DFT results

- Fe₂TeS₆ (P4₂/mnm, tetragonal): DFT (PBEsol) net spin moment 0.36 μ_B/atom
- Fe₆GaTl (P4/mmm, tetragonal), biaxial ε∥ = -1.5%, (001) plane: hybrid DFT (HSE06) theoretical E_gap 0.00 eV
- Zr3S4Te2 (P3m1), at 4.5 GPa: r2SCAN+D3(BJ) volume 22.9 A^3/atom
- FeB (Cmcm): DFT-LDA N(E) within ~0.2 eV of EF 0.847 states/eV per atom, average vF 2.345 10⁵ m/s, spin polarisation in the vicinity of the Fermi level -59.75 %, max. atomic spin moment ms 1.107 μ_B, magnetocrystalline anisotropy K per atom (K > 0 for an easy axis) 0.022 meV atom⁻¹, uniaxial magnetocrystalline anisotropy constant Ku (positive for easy axis) 0.449 MJ/m³; vs expt.: FeB (Pnma): ordered moment = 1.1 μB (for Fe, 4 K, magnetisation), magnetic anisotropy constant = 0.4 MJ/m³ (an effective constant for the orthorhombic crystal, at room temperature)
- C₁₃H₁₇Cl₂N₅O₂Pt (P1̄, triclinic): rVV10 theoretical E_gap 1.46 eV
- KAlSeS (P1, triclinic): TM theoretical E_gap 3.12 eV
- PtNi₇ (P6̄m2, hexagonal): DFT (r2SCAN) length of lattice vector a 5.018 Å, c 4.137 Å, ρ 11.15 g cm⁻³, ⟨dNN⟩ 2.481 Å, shortest bond length from Pt to its first coordination sphere 2.509 Å, longest Pt bond length in the first coordination shell 2.545 Å
- TiTaIrNi₅ (Pmm2, orthorhombic): DFT (r2SCAN) ρ 12.10 g cm⁻³, ⟨dNN⟩ 2.551 Å, length of lattice vector a 3.649 Å, length of lattice vector b 3.712 Å, c 7.242 Å, average nearest-neighbor distance at the 12-coordinate Ni site 2.585 Å
- TaCo3Al2 (P4/mmm): DFT-LDA volume 11.8 A^3/atom
- Cs₂PdH₆ (Fm3̄m, cubic), fixed Rb₂PdH₆ cell: SOGGA B0 25 GPa
- Hf₅WZn₂ (I4/mmm, tetragonal): MS-B86bl formation enthalpy -0.04 eV atom⁻¹
- Pb₄Ge₇C₅ (Pm, monoclinic): SOGGA N(E) within ~0.4 eV of EF 0.286 states/eV per atom
- MgIn₂S₃ (P3̄m1, trigonal): PET-OMat-S (machine-learned potential) volume 21.3 A^3/atom
- Ni₂Cu₂In₅Bi (P3m1, trigonal): hybrid DFT (HSE06) theoretical E_gap 0.00 eV
- Pb₂HgTe₂Cl₂ (C2/m, monoclinic): DFT (r2SCAN) theoretical smallest valence-to-conduction band gap at the same k-point 1.582 eV
- TeSe3O8 (Pm), +1% uniaxial strain along [010]: rev-vdW-DF2 50th-percentile optical transition energy 6.081 eV, E_strain 0.394 meV atom⁻¹, longitudinal stress in uniaxial tension (+) or compression (−) 1.104 GPa
- Ni5GeSi (P4/mmm): DFT (r2SCAN) volume 11.5 A^3/atom
- NaIn₂GaI₄ (P2/m, monoclinic): DFT (PBEsol) formation enthalpy -0.73 eV atom⁻¹
- HfCuSi (P6₃/mmc, hexagonal): hybrid DFT (HSE06) (remark: without LO-TO splitting) highest phonon wavenumber at q = 0 (without LO–TO splitting) 384 cm-1
- InGa₄N₅ (Cm, monoclinic), under 6 GPa pressure: DFT (r2SCAN) theoretical E_gap 1.55 eV; vs expt.: InGa4N5 (alloy, P63mc): band gap = 2.66 eV (film, 45 nm, band-edge photoluminescence peak)
- In₂Ga₄TeS₃Se₂ (Cm, monoclinic), [010]–[001] shear strain: +1.5%: rev-vdW-DF2 theoretical E_gap 0.90 eV
- gamma-TeO₂, +2% strain along the [001] axis, no transverse cell relaxation: SG4 effective mass of electrons 0.60 mₑ
- Al₇N₂P₂As₃ (Cm, monoclinic): N12 (remark: doubtful: it includes the strain energy of another functional's geometry) formation enthalpy -0.42 eV atom⁻¹
- Mn₃Hg₃S₄Te₂ (P3m1, trigonal): DFT (PBEsol) theoretical E_gap 0.00 eV